Simulation summary

crystal  space group  case  experiment  functional  remark  result
Rh6Al6SiGe2  No. 148  -  -  r²SCAN+D3(BJ)-ATM  -  theoretical Eg 0.00 eV
rhombohedral LaCuO3  -  Re atom occupying a Cu lattice site, substitution level 1/8  -  HSE06  doubtful: a missing or small moment may come from starting with too little spin, or none  substitution energy -8.52 eV
Pd4Pt5  No. 139  -  -  PET-OMat-S (machine-learned potential)  -  bulk modulus B0 208 GPa
TaSi2  No. 151  Fe atom occupying a Ta lattice site, substitution level 1/9  -  SCAN+rVV10  -  DOS near EF (about ±0.4 eV) 0.290 states/eV per atom
YbPt2  Fd-3m  neutral Pt vacancy, 24-atom cell  -  revTPSS  doubtful  DOS near EF (about ±0.4 eV) 0.593 states/eV per atom
Pd2Au3CuSn6  C2/m  -  -  HSE06  -  DOS near EF (about ±0.4 eV) 0.293 states/eV per atom
Sr6GeN2(010)  No. 12  thickness t = 7.9 Å  -  PET-OMAD-S (machine-learned potential)  -  specific surface energy 0.30 J m⁻²
Rb2TiBr2Cl4  No. 139  -  -  PET-OMat-S+D3(BJ) (machine-learned potential)  -  bulk modulus B0 15 GPa
ZrTaCoSi2(100)  No. 119  thickness t = 3.8 Å  -  PBEsol+DMFT  -  maximum dynamically screened moment of a d shell in the paramagnetic state 0.243 Bohr magnetons; largest equal-time local magnetic moment of any d shell 1.450 Bohr magnetons; mass enhancement m*/m 1.168
PdNb2S2Se4  No. 12  -  -  r2SCAN  doubtful: it includes the strain energy of another functional's geometry  ΔEf -0.87 eV atom⁻¹
Ta2MoPd(110)  No. 123  thickness t = 11.4 Å  -  PBEsol  doubtful  DOS near EF (about ±0.2 eV) 0.743 states/eV per atom
CsCdBiBr6  P312  -  -  PBEsol  -  bulk modulus B0 12 GPa
YMn2GeSi  -  (100)-oriented film, approx. thickness 8 Å, Cr instead of the outermost Mn  -  HSE03  doubtful  work function φ 4.14 eV
V2NiSi2  C2/m  (001) surface, 7.6 Å film  -  r2SCAN  -  DOS near EF (about ±0.2 eV) 0.653 states/eV per atom
MnNi3(0001)  No. 194  thickness t = 6.1 Å  -  r²SCAN+rVV10  -  specific surface energy 2.39 J m⁻²
Pd3S2(10-11)  No. 155  thickness t = 8.7 Å  -  TASK  -  DOS near EF (about ±0.2 eV) 0.426 states/eV per atom
NiZrGeAs(100)  No. 129  thickness t = 5.6 Å  -  r²SCAN+rVV10  -  specific surface energy 1.97 J m⁻²
YCuAl  No. 189  neutral missing Cu atom (next to 3 Al and 6 Y), pure-element reservoirs, 27-atom supercell  -  PET-OMAD-S (machine-learned potential)  -  energy of formation 0.80 eV
CuSn4(101)  No. 125  thickness t = 6.4 Å  -  HSE06  doubtful: it includes the strain energy of another functional's geometry  specific surface energy 0.44 J m⁻²
YAuSi  P63mc  Zr substituting for Y, 1 in 8  -  r2SCAN  doubtful  DOS near EF (about ±0.4 eV) 0.419 states/eV per atom
In3Ga3As2Sb4  No. 156  neutral missing Ga atom (site 3 of 3), pure-element reservoirs, 36-atom supercell  -  PET-OMat-S+D3(BJ) (machine-learned potential)  -  energy of formation 2.13 eV
BaCa6Mg2  No. 123  neutral missing Mg atom, pure-element reservoirs, 36-atom supercell  -  PET-MAD-S 1.6 (machine-learned potential)  -  energy of formation 0.35 eV
CsVS2(100)  No. 15  thickness t = 10.2 Å  -  PBEsol  doubtful  electron spin polarization in an energy window around EF -50.09 %
Au5Zn2Al2(001)  No. 12  thickness t = 5.2 Å  -  HSE12s  -  DOS near EF (about ±0.2 eV) 0.251 states/eV per atom
Ge2SeTe  No. 26  two-dimensional crystal, thickness of 2 layers  -  MS1  doubtful  ionization energy 4.19 eV
MgAl2O4 spinel  No. 227  -  volume 9.42 Å³/atom (diffraction)  PBEsol  -  volume 9.5 Å3/atom
Sc3Cu4Si4  No. 12  neutral missing Si atom (3-fold site), pure-element reservoirs, 33-atom supercell  -  HSE06  doubtful: it includes the strain energy of another functional's geometry  energy of formation 2.96 eV
Ag3Cu3P2S8  P1  Co substituting for Cu (site 2 of 3), 1 in 6  -  PET-OMat-S (machine-learned potential)  -  substitution energy 0.74 eV
MgLa2CoO6  No. 148  Rh atom occupying a Co lattice site, substitution level 1/4  -  PBEsol+SOC  -  net μ_spin per cell 3.908 Bohr magnetons; highest spin magnetic moment among all atomic sites 0.691 Bohr magnetons; maximum absolute local orbital moment 0.123 Bohr magnetons
La2Fe2GeSi  No. 99  -  -  HISS  -  DOS near EF (about ±0.4 eV) 0.619 states/eV per atom
Ba2CaS3(100)  No. 71  thickness t = 4.3 Å  -  N12-SX  -  theoretical smallest direct gap 3.081 eV
rhombohedral KNbO3  -  Y atom occupying a K lattice site, substitution level 1/7  -  HSE06  -  theoretical widest band gap in the vicinity of the Fermi level 3.125 eV; theoretical HOMO-LUMO energy gap ΔEHL 0.000 eV